First-principles data

TM run on Zr2Si (P4/nmm) finished: V/N = 19.3 Å³ per atom; vs lab value: Zr2Si (I4/mcm): volume = 19.29 Å³/atom (diffraction)
PET-OMat-S (machine-learned potential) run on Si7Ge2Sn5 (R3m), -2.4% (10-10) biaxial strain finished: V/N = 25.3 Å³ per atom
DFT (r2SCAN) run on BaIn2 (Imma) finished: V/N = 32.6 Å³ per atom
PET-MAD-S 1.6 (machine-learned potential) run on VMo2Si2 (P4/mbm), +1.2% (001) biaxial strain finished: V/N = 14.0 Å³ per atom
r2SCAN+rVV10 run on Rh3W (P6_3/mmc) finished: V/N = 13.9 Å³ per atom; vs lab value: volume = 14.00 Å³/atom (diffraction)
LDA+U run on Zn2PbSrO2S2 (P3m1) finished: V/N = 18.2 Å³ per atom
DFT (r2SCAN) run on Al4AgCu3O8 (R-3m) finished: V/N = 10.2 Å³ per atom
DFT (r2SCAN) run on Nb5Si3 (I4/mcm) finished: V/N = 16.1 Å³ per atom; vs lab value: volume = 16.03 Å³/atom (diffraction)
hybrid DFT (HSE06) run on Ni3Pt2Ge4 (P3m1) finished: V/N = 14.6 Å³ per atom
MACE-MPA-0 (machine-learned potential) run on ZnLu2Si2 (Immm) finished: V/N = 19.0 Å³ per atom
hybrid DFT (HSE06) run on Zn10PdNi (Imm2), uniaxial [010] strain of +0.75% finished: V/N = 14.1 Å³ per atom
DFT (r2SCAN) run on AgFe2Ti3 (P4/mmm) finished: V/N = 14.2 Å³ per atom
r2SCAN-L run on ZnSiCl6 (R-3) finished: V/N = 20.3 Å³ per atom
r2SCAN+rVV10 run on Ga6MoNb (P4/mmm) finished: V/N = 15.2 Å³ per atom
MACE-MPA-0 (machine-learned potential) run on PbPdTi (F-43m) finished: V/N = 21.1 Å³ per atom
PET-OMat-S (machine-learned potential) run on Au4NbMg3 (P4/mmm), -1% (001) biaxial strain finished: V/N = 17.8 Å³ per atom
SevenNet-l3i5 (machine-learned potential) run on Cu5AgNi (R3m), +1% (0001) biaxial strain finished: V/N = 12.8 Å³ per atom
PET-OMat-S (machine-learned potential) run on SnPt8 (I4/mmm), -0.8% (110) biaxial strain finished: V/N = 16.0 Å³ per atom
WC run on InSH (P-6m2) finished: V/N = 14.2 Å³ per atom
DFT (r2SCAN) run on Cu2MgGeS2Se2 (C2) finished: V/N = 20.8 Å³ per atom
SevenNet-l3i5 (machine-learned potential) run on Al6N3P2As (Pmm2), 16 GPa finished: V/N = 11.4 Å³ per atom
MACE-MPA-0 (machine-learned potential) run on FeAg3C6N6 (P-31m) finished: V/N = 17.2 Å³ per atom
DFT (r2SCAN) run on Cd6LaSc (P4/mmm), -1.6% biaxial strain in the (001) plane finished: V/N = 22.7 Å³ per atom
DFT (LDA) run on Al4Ni2CuIr (R-3m) finished: V/N = 12.1 Å³ per atom